First-principles data

* MnFe2Pt2Pd5 (space group P4/mmm): BEEF-vdW (remark: doubtful: it includes the strain energy of another functional's geometry) heat of formation -0.10 eV atom⁻¹
* triclinic BaK₂GeSSe₃ (space group P1, #1): HSE06 computed minimum direct band gap 3.065 eV, mh* (harmonic average over directions) 1.366 mₑ
* orthorhombic Hf₂Pt₃Cu₃ (space group Pmmm, #47), at 6 gigapascals: r2SCAN electronic density of states near the Fermi level (within about 0.2 eV) 0.639 states/eV per atom
* trigonal ordered SnW₀.₅Mo₀.₅Se₄ (space group P3m1, #156): rev-vdW-DF2 heat of formation -0.25 eV atom⁻¹
* triclinic CaMg₃Ti₄N₈ (space group P1, #1): HSE06 computed band gap 3.57 eV
* monoclinic CoNi₅ (space group P2/m, #10), under biaxial strain of +1.5% in the (100) plane: PBEsol V/N 10.6 Å3/atom
* cubic IrAl₂ (space group Fm3̄m, #225), uniaxial strain ε = +1% along [111]: r2SCAN lattice parameter along the a axis 5.857 Å, density 8.140 g cm⁻³, avg. NN distance rNN 2.533 Å, minimum distance from Al to its nearest neighbors 2.533 Å, distance from Al to its farthest first-shell neighbor 2.546 Å, average strain perpendicular to the loading direction -0.348 %
* orthorhombic Cs₂ZnSi (space group Cmcm, #63), under biaxial strain of -3% in the (001) plane, other dimensions fixed: r2SCAN me* 0.57 mₑ
* orthorhombic WTi₂Si₃ (space group Amm2, #38): LDA electronic density of states near the Fermi level (within about 0.2 eV) 0.472 states/eV per atom
* MgCu2-type ZrFe₂: PBEsol density 8.138 g cm⁻³, avg. NN distance rNN 2.587 Å, lattice parameter along the a axis 6.919 Å, mean bond length between the Zr site and its 16 nearest neighbours 2.900 Å; vs measured: density = 7614 kg/m³ (C15 Laves, polycrystal, theoretical density from lattice constant, XRD), a = 7.07 Å (cubic)
* tetragonal NbAu₂Co (space group P4/mmm, #123): LDA V/N 15.1 Å3/atom
* TaAg8 (space group I4/mmm): PBEsol heat of formation 0.18 eV atom⁻¹
* rhombohedral Pt₃Cu₄ (space group R3m, #160), under biaxial strain of +1% in the (0001) plane: HSE12s computed band gap 0.00 eV
* tetragonal Co₂Pt₂PdNi (space group P4mm, #99): MACE-MPA-0 (machine-learned potential) C44 123.5 GPa, νH 0.308, polycrystalline longitudinal elastic wave velocity vl 4.904 km/s, S-wave velocity of the polycrystalline material 2.582 km/s, elastic Debye temperature θD 361.6 K
* orthorhombic Cs₃AuGe₄ (space group Pmmn, #59), uniaxial strain ε = -1.5% along [010]: PBEsol V/N 35.0 Å3/atom; vs measured: unstrained Cs3AuGe4 (Pmmn): volume = 35.69 Å³/atom (diffraction)
* rhombohedral Sn₇S₆Se (space group R3̄, #148), under biaxial strain of +1.5% in the (112̄0) plane: HSE06 computed band gap 0.00 eV
* cubic Cr₃Ge (space group Fm3̄m, #225), under biaxial strain of -0.5% in the (111) plane: HSE06 electronic density of states near the Fermi level (within about 0.2 eV) 0.407 states/eV per atom, spin polarization ratio near the Fermi energy -99.23 %, maximum site-projected spin moment 3.139 Bohr magnetons
* La2Pd4Al3Si (space group P-4m2), on the lattice of La2Pd4Ga3Si: MS-PBEl (remark: doubtful) electronic density of states near the Fermi level (within about 0.2 eV) 0.613 states/eV per atom
* hexagonal ordered Hf₀.₅Zr₀.₅ (space group P6̄m2, #187), under biaxial strain of +3% in the (0001) plane: r2SCAN out-of-plane strain normal to (0001) -1.882 %
* rhombohedral NaIn₄I₅ (space group R3̄m, #166): HSE06 C13 12.15 GPa, C33 20.18 GPa, C44 10.18 GPa, νH 0.315, polycrystalline longitudinal elastic wave velocity vl 2.235 km/s, S-wave velocity of the polycrystalline material 1.162 km/s
* TaWMo2S8 (space group Cm), -3.6% biaxial strain in the (100) plane: LDA electronic density of states near the Fermi level (within about 0.4 eV) 0.306 states/eV per atom
* tetragonal CoPt₄Ni₃ (space group I4/mmm, #139): WC heat of formation -0.08 eV atom⁻¹
* Nb2MoWS6Se2 (space group P1), -2% biaxial strain in the (001) plane: rev-vdW-DF2 electronic density of states near the Fermi level (within about 0.4 eV) 0.509 states/eV per atom, strain energy Es 7.156 meV atom⁻¹, half-trace of the in-plane stress tensor (compression negative) -2.927 GPa
* trigonal Mg₂GeS₄ (space group P3̄m1, #164), lattice fixed to that of Mg₂SiS₄: r2SCAN mh* (harmonic average over directions) 2.128 mₑ, Hill shear modulus 31.30 GPa, E_Hill 80.84 GPa, C11 93.46 GPa, C12 45.84 GPa
* tetragonal Pb₄MnSe₂Te₃ (space group I4mm, #107), under biaxial strain of +1.2% in the (001) plane: r2SCAN (remark: not the ground state) V/N 31.8 Å3/atom
* C6H6BIO2 (space group P-1): rVV10 V/N 11.7 Å3/atom; vs measured: volume = 12.37 Å³/atom (193 K, diffraction)
* trigonal In₃AlNAs₃ (space group P3m1, #156): MACE-MPA-0 (machine-learned potential) C44 22.35 GPa, νH 0.329, Vickers hardness HV from an empirical formula 3.929 GPa, polycrystalline longitudinal elastic wave velocity vl 4.404 km/s, S-wave velocity of the polycrystalline material 2.224 km/s, elastic Debye temperature θD 257.1 K
* tetragonal KPb₂F₅ (space group I4/mmm, #139): LDA me* 0.50 mₑ
* triclinic C₆H₈N₃O₅Re (space group P1̄, #2): r²SCAN+D3(BJ) Hill shear modulus 7.10 GPa, E_Hill 18.19 GPa, νH 0.282
* monoclinic BaYBS₄ (space group C2/m, #12): HSE06 V/N 23.1 Å3/atom
* orthorhombic Sr₂Rh₂Pt (space group Immm, #71): PBEsol heat of formation -0.37 eV atom⁻¹
* orthorhombic YCrO₃, uniaxial strain ε = +1.6% along [100]: WC (remark: not the ground state) magnetic moment 0.60 μB per atom